r2SCAN gives TiMoB (space group Cmcm) a formation enthalpy of -0.63 eV per atom.
HSE06 gives NiHfBr6 (space group P-31c) a calculated minimum direct band gap of 3.73 eV.
r2SCAN gives a neutral vacancy on the N sublattice (VN) in B1 ZrN (N-rich) a defect formation energy of 3.63 eV.
r2SCAN+rVV10 predicts that tetragonal ThCeSi (space group I4/mmm, #139) has an equilibrium crystal shape (ECS) elongation of 1, a flatness of the Wulff construction of 1.03, a surface area fraction of the dominant form on the equilibrium crystal shape of 50 %, a weighted surface energy of the Wulff shape of 1.38 J/m², a formation energy ΔE$_f$ for a 5 nm crystallite of -0.295 eV per atom and a sphericity of the equilibrium crystal shape of 0.93.
r2SCAN gives orthorhombic Pd$_2$Y$_5$Te$_2$ (space group Cmcm, #63) a formation enthalpy of -1.08 eV per atom.
r2SCAN predicts that Zr as a dilute alloying solute in hexagonal ZrSc$_7$B$_{16}$ (space group P6/mmm, #191) has a solution energy E$_{sol}$ of the solute of -3.12 eV, a dopant solution enthalpy ΔH$_{sol}$ at the solid solubility limit of 0.08 eV and an impurity relaxation volume Ω$_{rel}$ of 0.8 Å3.
r2SCAN gives triclinic Zr$_{48}$Si$_{15}$Bi (space group P1, #1) a volume of 20.9 A^3/atom.
r2SCAN gives the (012) surface of Zr15WO32 (space group P1) (remark: may be polar) a surface formation energy of 1.28 J/m².
r2SCAN predicts that a neutral vacancy on the Mg sublattice (VMg) in rhombohedral MgBiO$_3$ (space group R3, #146) has a total magnetic moment change ΔM upon vacancy formation of 0.00 μB.
r2SCAN gives rhombohedral ZnBa$_2$TeO$_6$ (space group R-3m, #166) a formation enthalpy of -2.21 eV per atom.
the study of doping limits (r2SCAN+rVV10, against HSE06's band edges) gives tetragonal GaInCu$_2$Te$_4$ (space group I-4, #82) an n-type doping limit below the conduction band minimum of 0.592 eV and a p-type doping limit above the VBM of -0.34 eV.
r2SCAN gives triclinic CuIrGe$_{24}$Si$_{32}$P$_6$ (space group P1, #1) a volume of 20.7 A^3/atom.
r2SCAN gives the (013) surface of orthorhombic AlV$_5$C$_2$ (space group Immm, #71) a workfunction of 3.90 eV.
HSE06 predicts that AlSb has a calculated VBM–CBM gap of 1.77 eV. Experimentally, it has a band gap of 1.6 eV.
r2SCAN+rVV10 gives the (100) surface of cubic BeHg$_3$Te$_4$ (space group P-43m, #215) an ionization energy of 5.23 eV.
r2SCAN+rVV10 predicts that Sc2Ni2Sn (space group P4/mbm) has a crystal density of 6.51 g/cm3, an energy above the convex hull of competing phases of 11 meV/atom, an E$_{coh}$ per atom of 4.95 eV per atom and an electronic DOS g(E$_F$) of 0.70 per eV per atom.
r2SCAN gives orthorhombic GaNi$_2$Gd (space group Pmma, #51) a formation enthalpy of -0.52 eV per atom.
PBEsol gives hexagonal Hf$_5$Ge$_3$ (space group P6$_3$/mcm, #193) a weighted surface energy of the Wulff shape of 2.037 J/m², a surface area fraction of the dominant form on the equilibrium crystal shape of 33 %, a flatness of the Wulff construction of 1.1, an equilibrium crystal shape (ECS) elongation of 1, a sphericity of the equilibrium crystal shape of 0.96 and a formation energy ΔE$_f$ for a 5 nm crystallite of -0.454 eV per atom.
r2SCAN gives the (110) surface of tetragonal AlMg$_2$AgTe$_4$ (space group I-42m, #121) a surface formation energy of 0.36 J/m².
r2SCAN gives tetragonal Ti$_3$Bi$_2$La$_2$O$_{12}$ (space group I4/mmm, #139) a volume of 12.7 A^3/atom.
a calculation of effective masses (r2SCAN on HSE06's structure, without spin-orbit coupling) gives tetragonal ZnMgS$_2$ (space group P-4m2, #115) an electron effective mass in the lightest direction of 0.24 mₑ, an electron effective mass in the heaviest direction of 0.26 mₑ, an electron DOS mass of 0.24 mₑ, a CB to CB+1 separation ΔE at the CBM k-point of 0.81 eV, a minimum energy separation to the next conduction band for states near the CBM of 0.77 eV and an energy of the lowest opposite-spin conduction state above the conduction band minimum of 0.00 eV.
r2SCAN predicts that interstitial F in Ti5Si4 (space group P41212) has an interstitial fluorine binding energy of 2.07 eV, a ΔV$_{rel}$(F_i) of 9.7 Å3 and a F-induced change in net cell magnetic moment (one atom added) of 0.00 μB.
r2SCAN+rVV10 gives the (010) surface of orthorhombic Y$_2$TeS$_2$ (space group Immm, #71) a surface formation energy of 0.56 J/m².
r2SCAN predicts that orthorhombic CoSc$_3$Sb$_2$ (space group Pnma, #62) has a volume of 21.3 A^3/atom.